r²SCAN run on Y2TcH6 in Fm-3m finished: resistivity at 300 K of a square wire 8 nm wide in r2SCAN = 167.4 μΩ cm
GGA-PBEsol run on MgAuGa in P-62m finished: volume = 17.5 Å³ per atom [experimental value: volume 17.62 Å³/atom (296 K, diffraction)]
anisotropic Eliashberg theory in r2SCAN run on Ba2ZrNb4O9 in P4/mmm finished: superconducting temperature by anisotropic Eliashberg theory in r2SCAN = 0.0 K
r2SCAN+rVV10 run on TaTe4 in P4/mcc finished: highest plasma frequency = 3.09 eV, ratio of the highest to the middle plasma frequency = 1.5